First-principles data

formula; space group; case; functional; result; experiment
Al₅Ni; #123; -; SevenNet-l3i5 (machine-learned potential); lowest optical phonon at the zone centre (negative if imaginary) 62.87 cm⁻¹; -
cubic cadmium telluride; -; under biaxial strain of +1.2% in the (001) plane; PBE; "hole mass (harmonic mean over directions) 0.124 m_e; energy relative to the unstrained cell 1.204 meV/atom; mean in-plane stress, positive in tension 0.441 GPa"; unstrained CdTe (F-43m): hole mass 0.72 mₑ (of the heavy hole)
HfTi₂C₃; #139; -; LDA; "elastic constant C33 581.3 GPa; elastic constant C44 170.6 GPa; Poisson's ratio (Hill average) 0.213; longitudinal speed of sound in a polycrystal 8.034 km/s; transverse speed of sound in a polycrystal 4.853 km/s; elastic Debye temperature 728.5 K"; -
rock salt strontium selenide; #225; under biaxial strain of +1.5% in the (001) plane; PBEsol; "lowest optical phonon at the zone centre (negative if imaginary) 122.0 cm⁻¹; mean lattice thermal conductivity at 300 K 11.74 W/(m K); lattice thermal conductivity across the c axis at 300 K 10.70 W/(m K); lattice thermal conductivity along the c axis at 300 K 13.83 W/(m K); mean lattice thermal conductivity at 300 K with a single isotope of each element 12.39 W/(m K)"; -
Pd2CuAu; P3m1; -; PBEsol; elastic Debye temperature 276.0 K; -
GaYN₂; #115; -; PBEsol; volume 14 Å³ per atom; -
Al₂InN₃; #164; -; PBEsol; volume 10 Å³ per atom; -
clausthalite (lead selenide); -; -; GFN1-xTB (tight binding); "shear modulus (Hill average) 48.78 GPa; Young's modulus (Hill average) 125.3 GPa; elastic constant C11 289.7 GPa; elastic constant C12 0.47 GPa; elastic constant C44 18.60 GPa; Poisson's ratio (Hill average) 0.284"; shear modulus 26.2 GPa (isotropic average of measured elastic constants), Young's modulus 66.9 GPa (clausthalite), C11 123.7 GPa (rock salt, 298 K), C12 19.7 GPa (rock salt, 77.4 K), C44 15.91 GPa (298 K), Poisson's ratio 0.28
B2 IrAl; Pm-3m; -; PBE; "longitudinal speed of sound in a polycrystal 5.265 km/s; transverse speed of sound in a polycrystal 2.773 km/s; elastic Debye temperature 385.7 K"; -
CdF₂ (cadmium fluoride); #136; -; PET-OMat-S (machine-learned potential); volume 16 Å³ per atom; CdF2 (Fm-3m): volume 13.03 Å³/atom (diffraction)
wurtzite zinc oxide; #186; under biaxial strain of +1.5% in the (0001) plane; LDA; volume 11 Å³ per atom; unstrained ZnO (P63mc): volume 11.80 Å³/atom (diffraction)
Li2CuGe; F-43m; on the lattice of Li2AuGe; PBEsol; calculated band gap 0.0 eV; -